Cu₅Ga [Cmmm], +1% biaxial strain in the (001) plane by r2SCAN+D3(BJ)-ATM => volume 11.9 Å³/atom
In₂Ga₂Sb₃As [P3m1] by PET-MAD-S 1.6 (machine-learned potential) => volume 30.4 Å³/atom
Ag2GaAlO4 [I-4] by DFT-PBEsol => volume 13.0 Å³/atom
InScAl₃N₅ [R3m], -2.4% uniaxial strain along [0001] by HSE12 => volume 11.9 Å³/atom
Co₆ZnGaGe₄ [P6/mmm] by HSE12s (remark: doubtful: the cell isn't fully relaxed) => volume 16.1 Å³/atom
NbTi₃Ge₂ [I4mm] by DFT-HSE06 => volume 16.1 Å³/atom
PdGaO2 [P63/mmc] by DFT-r2SCAN => volume 11.3 Å³/atom
MgTiPtZn [F4̄3m] by WC => volume 15.4 Å³/atom
AgCuIn₂Se₄ [I4̄2m] by PET-OMat-S (machine-learned potential) => volume 27.1 Å³/atom
Ba₂CdWO₆ [I4/m], at 4 GPa by DFT-PBEsol => volume 13.9 Å³/atom
KNaZrCl₆ [I4̄] by DFT (LDA) => volume 23.9 Å³/atom
CsGaS₂ [R3̄m] by r2SCAN+rVV10 => volume 23.5 Å³/atom; vs lab value: CsGaS2 (C2/c): volume = 30.83 Å³/atom (diffraction)
CaZrCo₂ [P4/mmm] by DFT (LDA) => volume 16.2 Å³/atom
BaHfP₂O₈ [C2/m], +0.75% uniaxial strain along [001] by PET-OMat-S (machine-learned potential) => volume 15.5 Å³/atom
YZrSb [P4/nmm] by SevenNet-0 (machine-learned potential) => volume 25.6 Å³/atom
RhCuTe4 [P2/m] by HSEsol => volume 24.3 Å³/atom
AlGaAsSb [Cc] by DFT (LDA) => volume 25.0 Å³/atom
BaCa₃Ge₈ [R32], -3% uniaxial strain along [0001] by HISS => volume 24.2 Å³/atom
AgAlSnTe2S2 [C2] by MACE-MPA-0+D3(BJ) (machine-learned potential) => volume 27.6 Å³/atom
Mo₂Si₃C₅ [R3m], +1% biaxial strain in the (0001) plane by SOGGA => volume 11.3 Å³/atom
beta-W by BEEF-vdW => volume 16.4 Å³/atom; vs lab value: volume = 16.42 Å³/atom (diffraction)
Ba₂AuAl₂ [R3̄m] by DFT-r2SCAN => volume 35.0 Å³/atom
CsRbTlInTe2 [Pm] by GAM => volume 49.4 Å³/atom
Li₂MgZnN₂ [R3m] by DFT-r2SCAN => volume 9.9 Å³/atom